With B3LYP, we obtain for CsSnBr3 (R-3c) a highest Γ-point phonon frequency of the simulation cell of 143.1 cm⁻¹.

Experiment gives FeNi3 (Pm-3m) a volume of 11.14 Å³/atom (diffraction). Calculations on FeNi3 (I4/mmm) with MACE-MPA-0 (machine-learned potential) yield an average volume per atom of 11.2 A^3/atom.